DFT results

[PBE] ordered In0.5Ga0.5Sb0.5As0.5 (11-20) surface (space group R3m, rhombohedral), 8.8 Å film: conduction band minimum below the vacuum level = 4.00 eV
[LDA] zinc-blende SZn (110) surface (space group F-43m, cubic), 9.5 Å film: conduction band minimum below the vacuum level = 3.75 eV [measured: electron affinity 3.8 eV ((110) face, photoemission ionisation energy minus band gap)]
[PBE0@PBE] rutile F2Mg (001) surface, 6.2 Å film: conduction band minimum below the vacuum level = 1.45 eV
[HSE06] BN (space group Fmm2), sheet, 2 layers: conduction band minimum below the vacuum level = 1.10 eV [measured: BN (cubic, F-43m): electron affinity -0.3 eV]
[PBEsol] GeNa2O4Zn (010) surface (space group C222_1, orthorhombic), 7.7 Å film: conduction band minimum below the vacuum level = 2.52 eV
[PBEsol] SnSb2Te4, sheet: conduction band minimum below the vacuum level = 4.29 eV
[revPBE+D3] alpha-La2S3 (010) surface, 6.1 Å film: conduction band minimum below the vacuum level = 2.94 eV
[PBEsol] ordered Si0.5Ge0.5 (100) surface (space group Pmma, orthorhombic), 5.9 Å film, hydrogen-capped: conduction band minimum below the vacuum level = 3.23 eV
[r2SCAN+D4] 3R-GaSe, 2D slab, 2 layers: conduction band minimum below the vacuum level = 3.70 eV [measured: GaSe (phase not stated): electron affinity 3.35 eV]
[PBE] CdO (space group F-43m), (110) surface, 7.3 Å film: conduction band minimum below the vacuum level = 5.05 eV
[r2SCAN] C2Si (11-20) surface (space group P3m1, trigonal), 4.4 Å film: conduction band minimum below the vacuum level = 4.93 eV
[r2SCAN+D3(BJ)] HO2Sc (space group Cmc2_1, orthorhombic), 2D slab, 1 layer: conduction band minimum below the vacuum level = 0.69 eV
[PBEsol] RbAuI3 (rubidium gold iodide) (space group C2/m, monoclinic), (100) surface, 5.9 Å film: conduction band minimum below the vacuum level = 4.23 eV
[HSE06@PBE] WSSe (space group P3m1), sheet, 3 layers (remark: doubtful): conduction band minimum below the vacuum level = 5.01 eV
[LDA] AlTaO4 (aluminum tantalum oxide) (space group C2/m, monoclinic), (100) surface, 5.8 Å film: conduction band minimum below the vacuum level = 3.75 eV
[LDA+U] Cr2F3Cl3 (space group R3), sheet, 2 layers (remark: doubtful): conduction band minimum below the vacuum level = 5.06 eV
[optB88-vdW] LiGaSe2 (lithium gallium selenide) (space group R3m, rhombohedral), (11-20) surface, 10.1 Å film: conduction band minimum below the vacuum level = 4.65 eV
[PBEsol] InTe (indium telluride) (space group I4/mcm, tetragonal), (101) surface, 8.1 Å film: conduction band minimum below the vacuum level = 4.09 eV
[LDA] ordered Sr0.5Ca0.5H2, (010)-oriented slab, about 14 Å thick (on the ordered crystal's own axes): conduction band minimum below the vacuum level = 1.42 eV
[HSE06@PBE] 3R-S2W (space group R3m, rhombohedral), 2D slab, 2 layers (remark: doubtful): conduction band minimum below the vacuum level = 3.50 eV
[RPBE+D3] As2Ga3P (010) surface (space group Imm2, orthorhombic), 11.8 Å film: conduction band minimum below the vacuum level = 3.80 eV
[MS2] 1T-SnSe2 (space group P-3m1), sheet, 2 layers: conduction band minimum below the vacuum level = 5.17 eV [measured: SnSe2 (P-3m1): electron affinity 5.18 eV (n-type)]
[PBEsol] Sr2CuO3 (strontium copper oxide) (space group Immm, orthorhombic), (010) surface, 7.8 Å film: conduction band minimum below the vacuum level = 2.92 eV
[PBEsol+D3(BJ)] zinc-blende BP (110) surface, 6.4 Å film: conduction band minimum below the vacuum level = 5.25 eV
[PBE+D3(BJ)] Hf3SSe5 (space group Cm, monoclinic), 2D slab, 2 layers: conduction band minimum below the vacuum level = 5.04 eV
[PBEsol] MgHgZnTe3 (space group P3m1), (11-20) surface, 9.0 Å film: conduction band minimum below the vacuum level = 3.89 eV
[PBE] ordered Sr0.5Ca0.5TiO3 (100) surface (space group I-42m, tetragonal), 10.8 Å film: conduction band minimum below the vacuum level = 3.76 eV
[rev-vdW-DF2] Cs2YAgF6 (space group Fm-3m), (110) surface, 13.3 Å film: conduction band minimum below the vacuum level = 3.47 eV
[PBEsol] SSeTeZn3 (11-20) surface (space group P3m1, trigonal), 8.2 Å film: conduction band minimum below the vacuum level = 3.83 eV
[PBE+D3] ordered Si0.5Sn0.5 (0001) surface (space group R-3m, rhombohedral), 6.9 Å film, hydrogen-capped: conduction band minimum below the vacuum level = 3.70 eV
[LDA] ordered Sn0.25Si0.75 (11-20) surface (space group R3m, rhombohedral), 6.1 Å film, hydrogen-capped: conduction band minimum below the vacuum level = 3.60 eV
[LDA] β-Li2O4S (100) surface (space group P2_1/c, monoclinic), 8.1 Å film: conduction band minimum below the vacuum level = 1.49 eV